compound  symmetry  case  measured  theory  volume [Å³/atom]
NiPtGeO5  Pnnm  -  -  r2SCAN+U  13.0
CaCoCu₃Ge₂O₁₂Ta  P1̄, triclinic  -  -  HSE  9.7
ErO₅SbZr  C2/m, monoclinic  -  -  r2SCAN+rVV10  13.3
YZn2MoO6  Pca21  -  -  r²SCAN  12.3
IInPbTe  Pmm2, orthorhombic  -  -  r2SCAN+rVV10  36.9
Mg₃Rh₂Sb₄  R3̄m, rhombohedral  -  -  r2SCAN+rVV10  22.7
TaF5  I4/m  no spin  TaF5 (C2/m): volume = 14.23 Å³/atom (diffraction)  r²SCAN  14.1
BaLaO₅Sb  Pnma, orthorhombic  -  -  r²SCAN  15.4
Hf3S5  P-1  -  -  r2SCAN+rVV10  20.6
IrS₃Sc  P2₁/m, monoclinic  -  -  r2SCAN+rVV10  18.4
Na₂O₇Se₂  C2/c, monoclinic  -  -  HSE  14.6
barium trimolybdate (BaMo₃O₁₀)  P2₁/c, monoclinic  -  -  HSE  14.2
RbLuZnWO6  P21  -  -  r2SCANh  13.8
FIrO₃  P2₁/c, monoclinic  -  -  r2SCAN+rVV10  12.2
Be₃In₂O₄  P4̄m2, tetragonal  -  -  r²SCAN  11.2
GeWO5  P212121  -  -  r2SCAN+rVV10  14.9